DFT results

When Ca2Au (Cmce) is calculated with rev-vdW-DF2, the density of electronic states g(E) within roughly 0.2 eV on either side of the Fermi level is 0.803 states/eV per atom.
We ran GLLB-SC on MgHfF6 (Fm-3m) and found that its calculated lowest direct bandgap is 12.20 eV.
We ran LDA on Mo2W4HfTa (P-4m2) and found that its density of electronic states g(E) within roughly 0.2 eV on either side of the Fermi level is 0.566 states/eV per atom.
When Al3In3Sb2As4 (P3m1) (-3% biaxial strain in (11-20), no Poisson relaxation) is calculated with MACE-MPA-0 (machine-learned potential) (remark: without LO-TO splitting), the maximum zone-center phonon frequency (no LO-TO splitting) is 369 cm-1.
We ran optB88-vdW on VNbS3Te (P3m1) (remark: doubtful: it includes the strain energy of another functional's geometry) and found that its ΔEf is -1.03 eV atom⁻¹.
We ran HSE on ordered Cd0.25Hg0.75Se (Pm-3m) and found that its density of electronic states g(E) within roughly 0.4 eV on either side of the Fermi level is 0.321 states/eV per atom and its frequency of the highest optical mode at Γ in the computed cell is 153.1 cm-1.
When Sn2NbS2Se4 (P3m1) is calculated with r2SCAN+rVV10, the cell volume per atom is 23.8 A^3/atom.
When YV2Ge2 (I4/mmm) is calculated with GGA-PBEsol, the density of electronic states g(E) within roughly 0.2 eV on either side of the Fermi level is 0.392 states/eV per atom, the Voigt–Reuss–Hill shear modulus is 53.80 GPa, the E_VRH is 142.0 GPa, the C11 is 155.5 GPa, the C12 is 137.6 GPa and the C13 is 85.69 GPa.
When Ga3PdIr2 (P4/mmm) (shear strain of +1.5% between the [100] and [001] directions) is calculated with v2-sregTM, the density of electronic states g(E) within roughly 0.2 eV on either side of the Fermi level is 0.237 states/eV per atom.
When GaCd2AgS4 (I-42m) is calculated with GGA-PBEsol (remark: without LO-TO splitting), the maximum zone-center phonon frequency (no LO-TO splitting) is 334 cm-1.
When ordered ZnS0.25Se0.25Te0.5 (P3m1) is calculated with Stillinger-Weber (force field) (remark: without LO-TO splitting), the maximum zone-center phonon frequency (no LO-TO splitting) is 414 cm-1.
When Mn5MgSSe5 (Cm) is calculated with N12 (remark: not the ground state), the magnetization M is 1.55 Bohr magnetons per atom.
In experiments on unstrained Pd3Ta (I4/mmm), the volume is 15.01 Å³/atom (diffraction). When TiAl3-type Pd3Ta (biaxial ε∥ = +3%, (001) plane) is calculated with revTPSS, the cell volume per atom is 15.4 A^3/atom.
We ran revPBE0 on ordered Cd0.25Zn0.75Se0.5Te0.5 (Cm) (biaxial ε∥ = +3.6%, (001) plane) and found that its calculated Eg is 2.00 eV.
Experimentally, PtFe (P4/mmm) at ambient pressure has a net moment of 1.7 μB/atom. We ran WC on L10 PtFe (P = 3 GPa) and found that its magnetization M is 1.62 Bohr magnetons per atom.
When Zn2CdAl2 (I4/mmm) is calculated with GGA-PBEsol, the density of electronic states g(E) within roughly 0.2 eV on either side of the Fermi level is 0.355 states/eV per atom, the isotropically averaged Drude plasma energy is 8.215 eV, the unscreened plasma energy in the basal plane is 8.941 eV, the directionally averaged resistivity–mean free path product is 8.482 10⁻¹⁶ Ω m², the ρλ perpendicular to the c-axis is 7.505 10⁻¹⁶ Ω m² and the ρλ along the c-axis is 11.47 10⁻¹⁶ Ω m².